orthorhombic CsYHgSe<sub>3</sub> (space group Cmcm, No. 63) by SCAN -> volume 31.5 Å³/atom; vs lab value: volume 30.65 Å³/atom (153 K, diffraction)
cubic Laves phase GdAl<sub>2</sub> by rev-vdW-DF2 -> volume 20.4 Å³/atom
nine-layer rhombohedral BaRuO<sub>3</sub> by MS2 (remark: the same as without the splitting, since it is a metal in MS2) -> highest phonon at Γ with LO-TO splitting 638 cm⁻¹
rock-salt ZrC (space group Fm-3m) by PBE+D3 -> isotropic shear modulus 171 GPa, isotropic Young's modulus 412 GPa, isotropic Poisson's ratio 0.205, elastic constant C11 497 GPa, elastic constant C12 102 GPa, elastic constant C13 102 GPa; vs lab value: shear modulus 162 GPa, Young's modulus 390 GPa (cubic, 300 to 700 K), Poisson's ratio 0.19 (298 K), C11 472 GPa (single crystal, 298 K, carbon-deficient, ZrC0.89 to ZrC0.94), C12 98.7 GPa (single crystal, 298 K, carbon-deficient, ZrC0.89 to ZrC0.94)